Simulation summary

| Formula | Space group | Case | Method | Remark | Result | lab value |
|---|---|---|---|---|---|---|
| CdLaCsTe3 | Cmcm | +0.75% uniaxial strain along [100] | PBEsol | - | calculated band gap 1.67 eV | - |
| Li2In2SiS6 | Cc | - | r²SCAN+D3(BJ)-ATM | - | atomic volume 21.8 Å³ per atom | volume = 21.87 Å³/atom (296 K, diffraction) |
| PbGe3Si14C2 | Pm | +2% biaxial strain in the (100) plane, other dimensions held | HSE06 | - | calculated band gap 0.16 eV | - |
| AuPt3Zr2Hf2 | Amm2 | - | PET-MAD-S 1.6 (machine-learned potential) | - | ΔE vs. I4mm order -11.65 meV/atom | - |
| PbTe | Cmcm | - | PET-MAD-S 1.6 (machine-learned potential) | - | compression modulus 39 GPa | PbTe (cubic, Fm-3m): bulk modulus = 41 GPa (polycrystal, 293 K) |
| TaAgO3 | Pm-3m | on the lattice of KTaO3 | HSE06 | doubtful | electron band mass 0.37 m₀ | - |
| Zn3Cu2Ir3 | Immm | - | PBEsol | - | atomic volume 13.0 Å³ per atom | - |
| CaS2 | Pna2_1 | - | DD-r²SCANH | - | calculated band gap 3.61 eV | - |
| wurtzite InN | P63mc | +2.25% biaxial strain in the (0001) plane | r2SCAN | - | atomic volume 16.1 Å³ per atom | unstrained InN (P63mc): volume = 15.39 Å³/atom (diffraction) |
| Cd3BN3 | P4/mmm | - | LDA | - | D(E) averaged from about 0.2 eV below to about 0.2 eV above EF 0.079 states/eV per atom | - |
| Cd3HgS2Te2 | Pm | - | rSCAN | - | calculated min. direct gap 0.157 eV | - |
| InGeP | P3m1 | - | HSE06 | - | D(E) averaged from about 0.2 eV below to about 0.2 eV above EF 0.263 states/eV per atom; average electron speed at the Fermi level 10.90 10⁵ m/s | - |